Within r2SCAN+rVV10, HgGa3Te2 (space group P3m1, no. 156) is found to have a density of 6.44 g/cm³, an energy above competing phases of 152 meV/atom, a cohesive energy of 2.60 eV/atom and a states at Fermi level of 0.35 per eV per atom.
Within r2SCAN meta-GGA, SrBi2O6 (space group P-31m, no. 162) is found to have a net moment of 0.0 μB/atom.
GaSb doped to 10^18.82 cm⁻³ with cadmium and grown at 550 °C with the anion chemical potential a fraction 0.45 of the way from the anion-poor to the anion-rich limit was studied in r2SCAN, where its log10 of the holes per cm³ equals 18.89, its acceptor level equals 0.0120 eV and its supersaturation equals -0.420 eV.
Within HSE (33% exact exchange) defect energies in mass action, ZnTe, doped with 10^17.9 cm⁻³ As, grown at 1000 °C with anion share 0.28 is found to have a log10 of the holes per cm³ of 17.76, a log10 of the compensating charge per cm³ of 14.23, a log10 of the solubility per cm³ of 19.71 and a supersaturation of -0.924 eV.
lutetium orthoaluminate (space group R-3, no. 148) was studied in r2SCAN meta-GGA, where its volume equals 11 Å³/atom.
Within DFT (PBE), ScRe (space group P4/nmm, no. 129) is found to have a volume of 20 Å³/atom.
Cd2Sb2O7 (space group Fd-3m) was studied in r2SCAN+rVV10, where its volume equals 12 Å³/atom.
Within RPBE against the same mixture, Sr3PO4N (space group Fmm2) (compare: mixture) is found to have an energy in RPBE above the mixture of its competing phases of 35 meV per atom.
Within r2SCAN meta-GGA, Mg3Al2O6 (space group C2/m, no. 12) is found to have a bulk modulus of 167 GPa.
HgCd2F6 (space group Immm, no. 71) was studied in r2SCAN+rVV10, where its mean electron mass equals 0.40 m_e.
The (100) face of tungstyl chloride (space group Pmc21, no. 26) was studied in HSE06, with the vacuum from r2SCAN+rVV10, where its ionisation energy by HSE06 equals 8.93 eV and its electron affinity by HSE06 at the most stable face equals 5.66 eV.
4H-SiC:Al ([Al] = 10^17.7 cm⁻³, growth temperature 1200 °C, anion share 0.8) was studied in r2SCAN (remark: an upper limit), where its log10 of the compensating charge per cm³ equals 12.
Within RPBE harmonic vibrations, Pt3In/Re(0001) (ε = +2%, T = 250 °C) is found to have a M-CO stretch of atop CO of 427 cm⁻¹ and a C-O stretch of atop CO of 2037 cm⁻¹.
a 1.52-micrometre layer of (GeSi)(Si) containing 2 × 10¹⁵ dopant atoms per cubic centimetre was studied in DFT (PBEsol), where its energy above the binaries equals 7.9 meV per atom.
Within r2SCAN+rVV10, the (001) face of PbGeS2 (space group P21, no. 4) is found to have an ionization energy of 4.5 eV.
C15b CaMgNi4 was studied in r2SCAN meta-GGA, where its net moment equals 0.2 μB/atom.
TlSnF3 (space group R-3, no. 148) was studied in optB86b-vdW, where its density equals 5.41 g/cm³.
Within r2SCAN meta-GGA, the (0001) surface of LiSmCu2P2 (space group P-3m1) is found to have a work function of 3.0 eV.
NdPdAs (space group P63/mmc, no. 194) was studied in r2SCAN meta-GGA, where its energy of formation equals -1.3 eV/atom.
In the lab, PdTl2 (I4/mcm) shows a volume of 21.58 Å³/atom (diffraction). Within r2SCAN+rVV10, PdTl2 (space group Fm-3m, no. 225) is found to have a volume of 24 Å³/atom.
cotunnite-type strontium dichloride was studied in r2SCAN+rVV10, where its net moment equals 0.0 μB/atom.
Experimentally, PtB (P63/mmc) has a density of 17.253 g/cm³ (X-ray). PtB (space group P63/mmc) was studied in DFT (PBE), where its density equals 15.33 g/cm³, its energy above competing phases equals 258 meV/atom, its cohesive energy equals 5.83 eV/atom and its states at Fermi level equals 0.47 per eV per atom.
The (001) face of NiCuZn (space group P4mm, no. 99) was studied in PET-MAD, on a structure that it relaxed and DFT didn't, where its adsorption energy of C by a learned potential, which relaxed the structure equals 2.18 eV, its adsorption energy of O by a learned potential, which relaxed the structure equals 0.11 eV and its adsorption energy of C less that of O by a learned potential, which relaxed the structure equals 2.07 eV.
Within r2SCAN meta-GGA, YAl2Si2 (space group P-3m1) is found to have a density of 3.30 g/cm³, an energy above competing phases of -12 meV/atom, a cohesive energy of 4.54 eV/atom and a states at Fermi level of 0.31 per eV per atom.
Within r2SCAN+U, a neutral oxygen vacancy (VO) in CaNiO3 (space group P6322, no. 182) is found to have a change of the net moment by a vacancy of 0.00 μB.
Within TASK, HfNF (space group Pbcm, no. 57) is found to have a calculated excess of the least direct gap over the band gap in TASK of 0.30 eV.
TmMg2 (space group P4/nmm, no. 129) was studied in r2SCAN meta-GGA, where its density equals 4.79 g/cm³, its energy above competing phases equals 34 meV/atom and its states at Fermi level equals 0.45 per eV per atom.
RhIrB2 (space group P-6m2) was studied in DFT (PBE), where its density equals 12.60 g/cm³, its cohesive energy equals 6.69 eV/atom and its states at Fermi level equals 0.14 per eV per atom.
Within DFT (PBE), the (110) face of elemental rhodium (space group Fm-3m, no. 225) is found to have a surface energy of 2.4 J/m2.
Within Golden-rule ionisation rates on PBE orbitals with energies corrected to HSE06, 10 µm of 3C-C, doped to 1e16 cm⁻³ is found to have a holes' ionisation threshold of 7.74 eV.
Within r2SCAN+rVV10, Sc2PoO2 (space group I4/mmm, no. 139) is found to have a density of 6.59 g/cm³, an energy above competing phases of 35 meV/atom and a cohesive energy of 6.26 eV/atom.
β-zirconium nitride iodide was studied in vdW-DF3-opt2, where its volume equals 21 Å³/atom.